Computed values

Calculations on Sn4PbSe5 in I4/mmm (+1.6% biaxial strain in the (001) plane, other dimensions held) with PBEsol yield an elastic strain energy of 6.123 meV per atom and an avg. in-plane stress (+ = tension) of 2.235 GPa.
Experimentally, InCuO2 (R-3m) at ambient pressure has a volume of 13.60 Å³/atom (diffraction). Calculations on InCuO2 in I4mm (at 8 GPa) with r2SCAN+D3(BJ) yield a cell volume per atom of 12.4 A^3/atom.
Calculations on Cr5B2Si in I4/mcm with PET-OMat-S (machine-learned potential) yield a cell volume per atom of 10.1 A^3/atom.
With PBEsol, we obtain for PbHgSe2 in P4/mmm a Debye temperature (elastic) of 174.2 K.
With r2SCAN, we obtain for Nb2TaN3 in P-6m2 (+3% biaxial strain in the (0001) plane) a cell volume per atom of 11.4 A^3/atom.
Calculations on Cd4Pt3 in C2/m with PBE yield a ΔE_f of -0.21 eV per atom.
Calculations on Fe2CdSr3O6 in C2/m (+1.6% biaxial strain in the (100) plane) with PBE yield a length of lattice vector a of 8.904 Å, a b-axis lattice constant of 5.884 Å, a cell length c of 6.870 Å, a density of 5.444 g/cm^3, a mean NN distance of 2.144 Å and a d_min(Sr–first shell) of 2.658 Å.
Calculations on L12 Ni3Mn with MEAM (force field) (remark: without LO-TO splitting) yield a highest optical phonon frequency at Γ of 318 1/cm.